samarium oxybromide in P4/nmm
functional: rev-vdW-DF2
density: 6.63 g/cm³
energy above competing phases: -126 meV/atom
experiment: density 6.616 g/cm³

BaCuSb in P63/mmc
functional: GGA-PBE
density: 6.04 g/cm³
energy above competing phases: -43 meV/atom
cohesive energy: 3.42 eV/atom
states at Fermi level: 0.09 per eV per atom

Cs2ThCl6 in P-3m1
functional: GGA-PBE
volume: 36.5 Å³/atom
experiment: volume 33.68 Å³/atom (diffraction)

nickel digermanide in Fm-3m
functional: r2SCAN meta-GGA
formation energy: -0.11 eV/atom

BaGeO2 in Cc
functional: r2SCAN meta-GGA
theoretical band gap: 2.87 eV

Co3SrO6 in P-31m
functional: r2SCAN meta-GGA
formation energy: -1.72 eV/atom

lithium iron arsenide in I-4m2
functional: r2SCAN meta-GGA
largest atomic moment: 3.13 μB
magnetisation: 0.00 T
lead of parallel spins over the best other order: -182.8 meV per magnetic atom

lithium hydroxide in P4/nmm
functional: HSE06 hybrid DFT
theoretical least direct gap: 5.94 eV

AuLi2P in Cmcm
functional: HSEsol
theoretical band gap: 0.00 eV

La3Li3P4 in R-3m
functional: HSE06 hybrid DFT
theoretical band gap: 0.43 eV

lithium metaphosphate in P4122
functional: DD-r²SCANH
excess of the least direct gap over the band gap by DD-r2SCANH: 0.00 eV

Mg2NiRh in Fm-3m
functional: r2SCAN meta-GGA
volume: 14.2 Å³/atom

BaKAs in P4/nmm
functional: r²SCAN+rVV10
formation energy: -0.96 eV/atom

IrOs2W3Sc2 in P4/mmm
functional: r2SCAN meta-GGA
volume: 16.0 Å³/atom

U2AsP in R-3m
functional: r²SCAN+rVV10
energy given off in reacting with ice: 2.30 eV per molecule

Np2Cs2O7 in C2/m
functional: r2SCAN meta-GGA
net magnetic moment: 0.00 μB/atom